## B20 nickel monosilicide (space group P2_13), uniaxial strain ε = -2.4% along [001]
PBEsol results
remark: without LO-TO splitting
highest-frequency Γ mode without LO–TO splitting: 395 cm⁻¹
measured: NiSi (Pnma): highest zone-centre phonon = 398 cm⁻¹ (film, Raman scattering at room temperature)

## Cu2HgSnSe2Te2 (space group Fmm2), uniaxial strain ε = -0.5% along [010]
SevenNet-0 (machine-learned potential) results
remark: without LO-TO splitting
highest-frequency Γ mode without LO–TO splitting: 179 cm⁻¹

## AuPbBi (space group P3m1), using the AuSnBi cell parameters
r²SCAN results
remark: without LO-TO splitting
highest-frequency Γ mode without LO–TO splitting: 123 cm⁻¹

## PdIn (space group Pm-3m), +0.8% uniaxial strain along [110]
LDA results
remark: without LO-TO splitting
highest-frequency Γ mode without LO–TO splitting: 152 cm⁻¹

## LuInSi2O7 (space group C2)
MACE-MPA-0 (machine-learned potential) results
remark: without LO-TO splitting
highest-frequency Γ mode without LO–TO splitting: 1076 cm⁻¹

## V2Pd5Pt (space group I4/mmm)
r²SCAN results
remark: not the ground state; without LO-TO splitting
highest-frequency Γ mode without LO–TO splitting: 246 cm⁻¹

## LaNaOSe (space group P4/nmm), using the LaAgOSe cell parameters
r²SCAN results
remark: without LO-TO splitting
highest-frequency Γ mode without LO–TO splitting: 474 cm⁻¹

## gamma-TiCu (space group P4/nmm), +4.5% [100]/[001] shear strain
HISS results
remark: without LO-TO splitting
highest-frequency Γ mode without LO–TO splitting: 335 cm⁻¹

## Ca2Rh3Cu2B4 (space group Fmmm)
PBEsol results
remark: without LO-TO splitting
highest-frequency Γ mode without LO–TO splitting: 670 cm⁻¹

## Be2ZnSSe2 (space group Cmc21)
HSE06 results
remark: without LO-TO splitting
highest-frequency Γ mode without LO–TO splitting: 542 cm⁻¹

## Ca2GeI6 (space group R-3m)
PET-OMAD-S+D3(BJ) (machine-learned potential) results
remark: without LO-TO splitting
highest-frequency Γ mode without LO–TO splitting: 244 cm⁻¹

## BaAu2O4 (space group I4_1/a)
PBEsol results
remark: without LO-TO splitting
highest-frequency Γ mode without LO–TO splitting: 619 cm⁻¹

## SrAu2Zn (space group R-3m)
HSE06 results
remark: without LO-TO splitting
highest-frequency Γ mode without LO–TO splitting: 159 cm⁻¹

## PbMg4Se5 (space group Imm2), using the PbCd4Se5 cell parameters
PBEsol results
remark: without LO-TO splitting
highest-frequency Γ mode without LO–TO splitting: 282 cm⁻¹

## TiRh2In (space group Fm-3m)
HSE06 results
remark: without LO-TO splitting
highest-frequency Γ mode without LO–TO splitting: 211 cm⁻¹

## Cu2SnCl6 (space group R3), +1.5% biaxial strain parallel to (0001)
rVV10 results
remark: without LO-TO splitting
highest-frequency Γ mode without LO–TO splitting: 263 cm⁻¹

## Tl2MoO2S2 (space group C2/c), on the lattice of K2MoO2S2
HSE06 results
remark: without LO-TO splitting
highest-frequency Γ mode without LO–TO splitting: 891 cm⁻¹

## BaScAgS2Se (space group Cmcm), under 1 GPa
PBEsol results
remark: without LO-TO splitting
highest-frequency Γ mode without LO–TO splitting: 306 cm⁻¹

## Au2InSnSb2 (space group R3m)
PET-OMat-S (machine-learned potential) results
remark: without LO-TO splitting
highest-frequency Γ mode without LO–TO splitting: 117 cm⁻¹

## ZrSnO4 (space group I4_1/amd)
PET-MAD-S 1.6 (machine-learned potential) results
remark: without LO-TO splitting
highest-frequency Γ mode without LO–TO splitting: 855 cm⁻¹

## Co2PtNi (space group I4/mmm)
PBEsol results
remark: without LO-TO splitting
highest-frequency Γ mode without LO–TO splitting: 257 cm⁻¹

## Zr4AgGa (space group I422), -2.4% uniaxial strain along [100], other dimensions held
MACE-MPA-0 (machine-learned potential) results
remark: without LO-TO splitting
highest-frequency Γ mode without LO–TO splitting: 168 cm⁻¹

## Ge3C (space group R-3m), ε_biax = +2.4% in the (0001) plane, all other strains zero
MACE-MPA-0 (machine-learned potential) results
remark: without LO-TO splitting
highest-frequency Γ mode without LO–TO splitting: 483 cm⁻¹

## ZrIr2Zn (space group P4/mmm), -1.5% biaxial strain in the (110) plane
PBEsol results
remark: without LO-TO splitting
highest-frequency Γ mode without LO–TO splitting: 239 cm⁻¹

## ordered In0.6Ga0.4As0.2Sb0.8 (space group R3m), -2.25% strain along the [0001] axis, no transverse cell relaxation
SOGGA results
remark: without LO-TO splitting
highest-frequency Γ mode without LO–TO splitting: 247 cm⁻¹

## In2PAs (space group P3m1), +1.2% biaxial strain in the (0001) plane
SevenNet-0 (machine-learned potential) results
remark: without LO-TO splitting
highest-frequency Γ mode without LO–TO splitting: 303 cm⁻¹

## BaPdGa (space group P-6m2)
PBEsol results
remark: without LO-TO splitting
highest-frequency Γ mode without LO–TO splitting: 185 cm⁻¹

## Ti2GaN (space group R3m)
LDA results
remark: without LO-TO splitting
highest-frequency Γ mode without LO–TO splitting: 632 cm⁻¹

## SrPdZn4 (space group P-6m2)
PET-OMat-S (machine-learned potential) results
remark: without LO-TO splitting
highest-frequency Γ mode without LO–TO splitting: 197 cm⁻¹

## alpha-Sr2VO4 (space group I4/mmm), +1% biaxial strain in the (001) plane
r²SCAN results
remark: without LO-TO splitting
highest-frequency Γ mode without LO–TO splitting: 542 cm⁻¹
measured: unstrained Sr2VO4 (tetragonal K2NiF4-type, I4/mmm): highest zone-centre phonon = 612 cm⁻¹ (ceramic, 13 K, infrared reflectivity)

## BaAu2SnO2Se2 (space group C2)
MACE-MPA-0 (machine-learned potential) results
remark: doubtful: it relaxed to a cell whose proportions differ from the given one's by over 8%; without LO-TO splitting
highest-frequency Γ mode without LO–TO splitting: 480 cm⁻¹

## WTi3Si3Ge (space group Pm)
PBEsol results
remark: without LO-TO splitting
highest-frequency Γ mode without LO–TO splitting: 422 cm⁻¹